Hf<sub>2</sub>FeKO<sub>6</sub> (Amm2, orthorhombic) by PBEsol (remark: not the ground state; doubtful) → hole mass (harmonic mean over directions) 1.939 m_e
ZrY<sub>2</sub>CaO<sub>6</sub> (R3, rhombohedral) by HSE06 → calculated band gap 6.29 eV
Ru<sub>2</sub>ScZr<sub>2</sub>Mg (P4mm, tetragonal) by v2-sregTM → density of states within about 0.4 eV of the Fermi level 0.650 states/eV per atom
copper(I) bromide (CuBr) (P6<sub>3</sub>mc, hexagonal), at 3 gigapascals by CHGNet 0.3.0 (machine-learned potential) → volume 21.8 Å³ per atom; vs experimental value: CuBr (P63mc) at ambient pressure: volume 23.77 Å³/atom (diffraction)
Mo<sub>8</sub>Cu (I4/mmm, tetragonal) by MS0 → volume 15.2 Å³ per atom
Na2InBiI6 (R3) by HSE06 (remark: doubtful) → electron effective mass 0.60 electron masses
Zn<sub>3</sub>HgS<sub>3</sub>Te (R3m, rhombohedral) by r²SCAN → calculated band gap 0.00 eV
Al<sub>2</sub>GaZr (P4/mmm, tetragonal) by vdW-DF2 → lowest optical phonon at the zone centre (negative if imaginary) 98.28 cm⁻¹
Al<sub>5</sub>GaP<sub>5</sub>As (P3m1, trigonal), -3.6% equibiaxial strain in (0001), other strain components zero by HSE06 → mean distance to the nearest neighbour 2.318 Å, shortest distance from Ga to its first shell of neighbours 2.311 Å, longest distance from Ga to its first shell of neighbours 2.406 Å
Ge7S5Se2 (C2/m) by r²SCAN → volume 20.5 Å³ per atom
Li2C2N2SeS (P1), P1 order with 56% unlike pairs by r²SCAN → volume 21.8 Å³ per atom
LaBi (P4/mmm), at 6 GPa by PET-OMAD-S (machine-learned potential) → volume 28.5 Å³ per atom
Ga3Al5PAs7 (R3m), at 4.5 GPa by HSE06 → change in volume -5.160 %
GaRhLa (P-62m, hexagonal) by PBEsol → volume 20.0 Å³ per atom
PdMn<sub>2</sub>Hf<sub>3</sub> (P4/mmm, tetragonal), biaxial ε<sub>∥</sub> = -2%, (110) plane by r²SCAN → strain normal to the (110) plane 1.812 %
Zn<sub>2</sub>HgBe<sub>2</sub>Se<sub>5</sub> (R3m, rhombohedral), under uniaxial strain of -1.5% in the [11-20] direction by r²SCAN → lattice constant a 3.922 Å, lattice constant c 49.11 Å, density 5.728 g/cm³, mean distance to the nearest neighbour 2.348 Å, shortest distance from Hg to its first shell of neighbours 2.596 Å, longest distance from Hg to its first shell of neighbours 2.622 Å